Computed values

Compound; Space group; Functional; Result; measured
Ca2RhRuO6; P21/c; HSE06; calculated smallest valence-to-conduction band separation at the same k-point 1.21 eV; -
hexagonal GaNaCs2F6; -; HSE06; "calculated smallest valence-to-conduction band separation at the same k-point 8.66 eV; calculated band gap with SOC 8.61 eV"; -
HPC-Bi2O3; -; HSE06; "calculated smallest valence-to-conduction band separation at the same k-point 2.70 eV; calculated band gap with SOC 2.30 eV; calculated direct band gap with SOC 2.53 eV"; "Bi2O3 (phase not stated): band gap = 2.8 eV (n-type); Bi2O3 (β, tetragonal, P-421c): band gap = 2.58 eV"
Gd2Mn3Sb4S12; P-1; r2SCAN; "calculated smallest valence-to-conduction band separation at the same k-point 1.46 eV; calculated band gap with SOC 1.20 eV"; -
GaTeBr; Cmc21, no. 36; r2SCAN+rVV10; "calculated smallest valence-to-conduction band separation at the same k-point 2.55 eV; calculated band gap with SOC 2.20 eV"; -
RbLi2PSe4; I-42m; HSE06; "calculated smallest valence-to-conduction band separation at the same k-point 2.43 eV; calculated band gap with SOC 2.37 eV"; -
V2SrCs2O7; C2/c, no. 15; r2SCAN; calculated smallest valence-to-conduction band separation at the same k-point 4.01 eV; -
FePO4; Pbca, no. 61; HSE06; calculated smallest valence-to-conduction band separation at the same k-point 4.26 eV; -
SnCoTiLi; F-43m, no. 216; HSE06; "calculated smallest valence-to-conduction band separation at the same k-point 2.00 eV; calculated band gap with SOC 1.51 eV; calculated direct band gap with SOC 1.96 eV"; -
LiEuVF6; C2/c; HSE06; calculated smallest valence-to-conduction band separation at the same k-point 0.30 eV; -
ZrGe2O6; C2/c, no. 15; HSE06; "calculated smallest valence-to-conduction band separation at the same k-point 6.07 eV; calculated band gap with SOC 6.05 eV"; -
Mg3Ba4H14; P-62m, no. 189; r2SCAN; calculated smallest valence-to-conduction band separation at the same k-point 3.62 eV; -
PbNpZrO6; P-31c; HSE06; calculated smallest valence-to-conduction band separation at the same k-point 2.96 eV; -
Sr2ZnTeO6; C2/m; GW (G0W0@r2SCAN); "calculated smallest valence-to-conduction band separation at the same k-point 4.11 eV; quasiparticle weight at the valence band maximum 0.78; Z(CBM) 0.83; calculated band gap with SOC 4.11 eV; calculated direct band gap with SOC 4.11 eV"; band gap = 4.14 eV (powder, 298 K, diffuse reflectance)
CuBaF6; P-1, no. 2; HSE06; calculated smallest valence-to-conduction band separation at the same k-point 2.08 eV; -
RbCe(SO4)2·H2O; P21/c; r2SCAN+U; calculated smallest valence-to-conduction band separation at the same k-point 2.02 eV; -
MgCaBaAsP; Cmc21, no. 36; GW (G0W0@r2SCAN); "calculated smallest valence-to-conduction band separation at the same k-point 1.90 eV; quasiparticle weight at the valence band maximum 0.76; Z(CBM) 0.78; calculated band gap with SOC 1.69 eV; calculated direct band gap with SOC 1.90 eV"; -
FrCl4; P1, no. 1; HSE06; "calculated smallest valence-to-conduction band separation at the same k-point 3.03 eV; calculated band gap with SOC 3.03 eV; calculated direct band gap with SOC 3.03 eV"; -
C17H15CdNO6; C2/c, no. 15; HSE06; "calculated smallest valence-to-conduction band separation at the same k-point 4.31 eV; calculated band gap with SOC 4.27 eV"; -
Y2Zr2O7; Fd-3m; HSE06; "calculated smallest valence-to-conduction band separation at the same k-point 4.46 eV; calculated band gap with SOC 4.41 eV"; -
MgRuSn; Fdd2; HSE06; "calculated smallest valence-to-conduction band separation at the same k-point 1.11 eV; calculated band gap with SOC 0.28 eV; calculated direct band gap with SOC 1.08 eV"; -
WO9Se3; Cc, no. 9; r2SCAN+rVV10; "calculated smallest valence-to-conduction band separation at the same k-point 2.72 eV; calculated band gap with SOC 2.59 eV"; -
KMgFeP2O8; P21/c, no. 14; HSE06; calculated smallest valence-to-conduction band separation at the same k-point 4.04 eV; -
HgMgSe2; Pmn21, no. 31; HSE06; "calculated smallest valence-to-conduction band separation at the same k-point 1.36 eV; calculated band gap with SOC 1.29 eV; calculated direct band gap with SOC 1.29 eV"; -
Rb2CdCl3F; Immm; HSE06; "calculated smallest valence-to-conduction band separation at the same k-point 5.38 eV; calculated band gap with SOC 4.98 eV"; -
Cs2Mg(SCN)4·2H2O; C2/c, no. 15; HSE06; "calculated smallest valence-to-conduction band separation at the same k-point 5.12 eV; calculated band gap with SOC 5.11 eV"; -
C10H17BN4O5; P21, no. 4; HSE06; "calculated smallest valence-to-conduction band separation at the same k-point 4.69 eV; calculated band gap with SOC 4.69 eV"; -
YAg3Sc2S6; C2/m; r2SCAN; calculated smallest valence-to-conduction band separation at the same k-point 2.06 eV; -
EuSb2O4Cl; P4/mmm, no. 123; HSE06; calculated smallest valence-to-conduction band separation at the same k-point 2.11 eV; -
Zn2CdK2O4; C2/m, no. 12; HSE06; "calculated smallest valence-to-conduction band separation at the same k-point 2.58 eV; calculated band gap with SOC 2.58 eV"; -
fresnoite (TiBa2Si2O8); -; GW (G0W0@r2SCAN); "calculated smallest valence-to-conduction band separation at the same k-point 7.14 eV; quasiparticle weight at the valence band maximum 0.78; Z(CBM) 0.76; calculated band gap with SOC 7.07 eV; calculated direct band gap with SOC 7.13 eV"; -
MgTl6I2Br6; Fm-3m, no. 225; HSE06; "calculated smallest valence-to-conduction band separation at the same k-point 3.15 eV; calculated band gap with SOC 2.57 eV; calculated direct band gap with SOC 2.57 eV"; -